Simulation summary

Cs2PdI2Br4 (space group I4/mmm) / r2SCAN+rVV10 shifted to the HSE06 gap / α at 589 nm (direct transitions only) 34 per μm
Y6Ge3S14 (space group P3), electrons / r2SCAN+SOC / maximum PF/τ at 300 K 11 ×10¹⁰ W/(m K² s) / maximum PF/τ at 600 K 18 ×10¹⁰ W/(m K² s) / maximum PF/τ at 900 K 21 ×10¹⁰ W/(m K² s)
orthorhombic Na2BO2(OH) (space group Pnma), 300 K / r²SCAN / κ-weighted median phonon lifetime for transport along the most conductive direction 1.2 ps
BaYAuTe3 (space group P21/m) / r2SCAN+rVV10 / principal component of the electric field gradient at the gold site 3.47 ×10²¹ V/m² / asymmetry parameter η of the Au EFG tensor 0.74 / absolute value of eQV_zz/h at the gold nucleus 46.0 MHz / highest ν_NQR(Au) 25.0 MHz
monoclinic CuGaTeSe (space group Cc) / GW (G0W0 from r2SCAN) / calculated energy gap 1.4 eV; vs expt.: CuGaTeSe (I-42d): band gap 1.5 eV (film, optical transmittance and reflectance)
EuIr2Ge2 (space group I4/mmm) / r2SCAN+U / Curie temperature 13 K / mean-field ordering temperature 14 K / Weiss temperature 14 K / spin-wave bandwidth 1.8 meV
Yb contact on InAlP2(001) / r²SCAN / specific interface energy γ_i -2.72 J/m2
tetragonal V4WFe (space group P4/mmm) / r2SCAN+SOC / Fe orbital moment for magnetization along the c axis 0.037 Bohr magnetons / local orbital moment on Fe for spin quantisation along the a axis 0.039 Bohr magnetons
Cs2TeCl6(110) deposited on PbSe(110) / r2SCAN+rVV10 with HSE06 band edges (remark: this method missed its lab check) / electron barrier from PbSe into Cs2TeCl6 0.86 eV
orthorhombic Ca3Ge (space group Cmcm) / r²SCAN / ρλ product along the least favorable axis 224 ×10⁻¹⁶ Ω m² / transport spin polarization P_t 93 %
monoclinic Sc2GeTe4 (space group C2/m) / r2SCAN+rVV10 and r2SCAN / hole polaron effective mass 0.60 m_0
orthorhombic VCrIrPt (space group Pmmm) / r2SCAN+SOC / m_orb(Ir) for M ∥ b 0.023 Bohr magnetons
rhombohedral PbBi2CdO6 (space group R3) / r²SCAN / root-mean-square displacement of Pb along one axis at 298 K 0.084 Å / root-mean-square displacement of Bi along one axis at 298 K 0.096 Å / root-mean-square displacement of Cd along one axis at 298 K 0.096 Å / root-mean-square displacement of O along one axis at 298 K 0.106 Å
Na2CdOsO6 (space group P21/c) / r²SCAN / principal component of the electric field gradient at the osmium site -0.54 ×10²¹ V/m² / asymmetry parameter η of the Os EFG tensor 0.97 / absolute value of eQV_zz/h at the osmium nucleus 11.2 MHz / highest ν_NQR(Os) 6.40 MHz
FePd8Pt2 (space group C2/m) / r2SCAN+SOC / magnetocrystalline anisotropy energy per unit volume 0.67 MJ/m³ / MAE 0.68 meV per magnetic atom / magnetocrystalline anisotropy field μ₀H_A 3.5 T / magnetic hardness parameter κ 1.92 / upper limit of the energy product 45 kJ/m³
tetragonal LaRuIrGe2 (space group I-4m2) / r²SCAN / absolute value of eQV_zz/h at the ruthenium nucleus 6.81 MHz / highest ν_NQR(Ru) 2.04 MHz / principal component of the electric field gradient at the iridium site 6.78 ×10²¹ V/m² / asymmetry parameter η of the Ir EFG tensor 0.00 / absolute value of eQV_zz/h at the iridium nucleus 134 MHz / highest ν_NQR(Ir) 66.9 MHz
trigonal ordered Sr0.5Ca0.5AuAs (space group P-3m1) / r²SCAN / principal component of the electric field gradient at the gold site 43.5 ×10²¹ V/m² / asymmetry parameter η of the Au EFG tensor 0.00 / absolute value of eQV_zz/h at the gold nucleus 576 MHz / highest ν_NQR(Au) 288 MHz
trigonal SiO2(01-11) deposited on ZnAl2S4(100) / r2SCAN+rVV10 with HSE06 band edges (remark: this method missed its lab check) / hole barrier from SiO2 into ZnAl2S4 -2.26 eV / electron barrier from ZnAl2S4 into SiO2 2.19 eV
2H-tungsten diselenide, (P_Se + Re_W) complex / HSE (remark: at or just beyond a band edge in HSE06) / (0/-1) acceptor level below the conduction band -0.05 eV
Fe5Pt6Al (space group Cmmm) / r2SCAN+SOC / local orbital moment on Al for spin quantisation along the a axis -0.006 Bohr magnetons
monoclinic Sr3NbV2O9 (space group P2) / r2SCAN+U shifted to the HSE06 gap / n at 589 nm 1.40
tetragonal Ce2VCdAs2O2 (space group P-4m2) / r²SCAN / ρλ product along the least favorable axis 171 ×10⁻¹⁶ Ω m² / transport spin polarization P_t 100 %
GaP1−xSbx (x = 0.625)–InxGa1−xP (x = 0.6875) heterointerface grown on GaAs(001) / HSE06+SOC (remark: the electron barrier from the first layer into the second and hole barrier from the first layer into the second missed their lab checks) / electron barrier from GaP0.375Sb0.625 into In0.6875Ga0.3125P -0.211 eV
NbV4Ga (space group Cmmm) / r2SCAN+SOC / magnetocrystalline anisotropy energy per unit volume 0.043 MJ/m³ / MAE 0.0059 meV per magnetic atom
gillespite II (BaFeSi4O10), 300 K / r2SCAN+U / lattice contribution to the thermal conductivity 1.6 W/(m·K) / monoisotopic lattice thermal conductivity 1.6 W/(m·K) / phonon thermal conductivity for a grain size of 100 nm 1.5 W/(m·K) / lattice contribution to the thermal diffusivity 0.83 mm²/s / heat-capacity-weighted mean anharmonic linewidth relative to frequency (%) 3.5
rhombohedral Na2AuZn3 (space group R-3m) / r²SCAN / absolute value of eQV_zz/h at the gold nucleus 161 MHz / highest ν_NQR(Au) 80.5 MHz
orthorhombic MgHf2O5 (space group Cmcm), Nb_Hf center, defect formation energy minimized over growth conditions / r2SCAN with HSE06 band edges / defect formation energy E^f for a mid-gap Fermi level -0.48 eV
orthorhombic Pt3B (space group P222_1) / r²SCAN / unscreened plasma energy (minimum over polarisation directions) 3.81 eV / lowest bulk plasmon energy 22.80 eV
cubic cesium hexafluoronickelate(IV) (space group Fm-3m), hole transport / HSE06+SOC (remark: The holes are so heavy that they may hop rather than move in bands, which the calculation assumes) / S (300 K, doping 1e+18 cm⁻³) 734 μV/K / S (300 K, doping 1e+19 cm⁻³) 536 μV/K / S (300 K, doping 1e+20 cm⁻³) 340 μV/K / S (300 K, doping 1e+21 cm⁻³) 160 μV/K
orthorhombic Sr6Ga2Sn (space group Immm) / r²SCAN / NN Ga–Ga separation 2.50 Å / first-neighbor distance r(Sr–Ga) 3.25 Å / first-neighbor distance r(Sr–Sn) 3.50 Å
tetragonal LaRhIrGa2 (space group P4/nmm), 193Ir Mössbauer parameters / r²SCAN / iridium quadrupole splitting Δ -2.03 mm/s / principal component of the electric field gradient at the iridium site -13.2 ×10²¹ V/m² / asymmetry parameter η of the Ir EFG tensor 0.00
KFe2I8 (space group C2/m) / r2SCAN+U+rVV10 shifted to the HSE06 gap / α at 589 nm (direct transitions only) 18 per μm